Simulation summary

Calculations on La4ZnAg2Ga (R-3m) (R-3m order with 50% unlike pairs) with PBEsol yield an average DOS within approximately ±0.4 eV of the Fermi level of 0.960 states/eV per atom and an energy relative to the R-3m ordering with 100% unlike pairs of -13.86 meV/atom. With r²SCAN, we obtain for tetragonal MoZr4N4 (I4/m, no. 87) ((001) biaxial strain, ε = -0.75%) a strain along the (001) plane normal of 0.273 %. With TPSSh, we obtain for rhombohedral ZnPb3STe3 (R3m, no. 160) a theoretical band gap of 1.34 eV. Calculations on ZrPd5Ga (P4/mmm) (+2% uniaxial strain along [001], other dimensions held) with PET-OMat-S (machine-learned potential) yield a total energy per atom referenced to zero strain of 4.016 meV/atom and a uniaxial normal stress (compression negative) of 3.776 GPa. Calculations on tetragonal Nb5Si3 (I4/mcm, no. 140) (P = 4 GPa) with vdW-DF2 yield an average DOS within approximately ±0.4 eV of the Fermi level of 0.429 states/eV per atom. With PBEsol, we obtain for tetragonal ordered AlP0.4As0.6 (I-4m2, no. 119) (P = 4 GPa) an average volume per atom of 20.9 Å³/atom. Calculations on YCd4 (Pmma) with PBEsol yield an average DOS within approximately ±0.2 eV of the Fermi level of 0.487 states/eV per atom. With PBEsol, we obtain for FeNiAs (P-62m) (remark: not the ground state) a total magnetic moment per atom of 0.45 Bohr magnetons per atom. With PBEsol, we obtain for wurtzite AlP (P63mc) an average volume per atom of 20.4 Å³/atom. Calculations on orthorhombic PdPt2Fe3 (Imma, no. 74) (↑↓↑↓ spin stacking of (110) planes) with PBEsol yield an average DOS within approximately ±0.4 eV of the Fermi level of 1.211 states/eV per atom, a maximum atom-resolved spin moment of 2.847 μB and an energy relative to the ferromagnetically initialized state of 70.32 meV per Fe atom. Calculations on hexagonal Cr3ZrHf2N6 (P-62m, no. 189) with MS-B86bl yield an average volume per atom of 10.1 Å³/atom. With PBEsol, we obtain for In2AlPAs2 (Pm) (+2% uniaxial strain along [001]) (remark: doubtful: the gap is so narrow that the bands may be inverted) an electron effective mass of 0.03 m_e. Calculations on monoclinic ordered AuAlSe0.5S1.5 (C2, no. 5) with HSE06 yield a formation energy from the elements of -0.69 eV/atom. Calculations on hexagonal PbNiCe (P6_3/mmc, no. 194) with PET-OMat-S (machine-learned potential) (remark: without LO-TO splitting) yield an ω_max(Γ) of 176 cm-1. Calculations on rhombohedral As8Te3 (R-3m, no. 166) (P = 1 GPa) with r2SCAN+D3(BJ) yield a length of lattice vector a of 3.875 Å, a c-axis lattice parameter of 59.71 Å, a mass density of 6.302 g/cm³, an average distance from each atom to its closest neighbor of 2.671 Å, a minimum distance from As to its nearest neighbors of 2.554 Å and a d_max from As to its first coordination shell of 2.936 Å. With LAK, we obtain for orthorhombic GaB2N2As (Fmm2, no. 42) an electron effective mass of 0.35 m_e. Calculations on rhombohedral FeSc3S6 (R-3, no. 148) (↑↓↑↓ spin stacking of (0001) planes) with PBEsol yield an average DOS within approximately ±0.4 eV of the Fermi level of 0.400 states/eV per atom, a spin polarization P close to the Fermi level of -4.37 %, a maximum atom-resolved spin moment of 1.151 μB and an energy relative to the ferromagnetically initialized state of 22.89 meV per Fe atom. With PBEsol, we obtain for orthorhombic IrFe5 (Cmmm, no. 65) (P = 7.5 GPa) a length of lattice vector a of 3.996 Å, a unit-cell parameter b of 8.557 Å, a c-axis lattice parameter of 3.990 Å, a mass density of 11.47 g/cm³, an average distance from each atom to its closest neighbor of 2.430 Å and a minimum distance from Ir to its nearest neighbors of 2.476 Å. With PBEsol+SOC, we obtain for cubic Mn6Zr2B (Fm-3m, no. 225) (FM configuration) a total magnetic moment per atom of 1.20 Bohr magnetons per atom. Calculations on triclinic C6H10Cl4N4Pt (P-1, no. 2) (P = 3 GPa) with HSE06+D3 yield an average volume per atom of 10.9 Å³/atom. Experimentally, C6H10Cl4N4Pt (P-1) at ambient pressure has a volume of 12.15 Å³/atom (293 K, diffraction). Calculations on rhombohedral Li2HCl (R-3m, no. 166) with WC (remark: without LO-TO splitting) yield an ω_max(Γ) of 750 cm-1. With MACE-MPA-0 (machine-learned potential), we obtain for tetragonal U3Si2Ge2 (I4/mmm, no. 139) a C11 of 132.7 GPa, a C12 of 93.01 GPa, a C13 of 37.36 GPa, a C33 of 181.8 GPa and a C44 of -12.16 GPa. With OFR2, we obtain for Mn3Si (Pm-3n) an average DOS within approximately ±0.2 eV of the Fermi level of 1.281 states/eV per atom, a spin polarization P close to the Fermi level of 44.76 % and a maximum atom-resolved spin moment of 0.788 μB. In experiments on Mn3Si (Fm-3m), the ordered moment is 0.19 μB (single crystal, for Mn, single-crystal neutron diffraction). Calculations on tetragonal Al7PSb6 (I-4m2, no. 119) with PBEsol (remark: doubtful) yield a static εr of 13.4.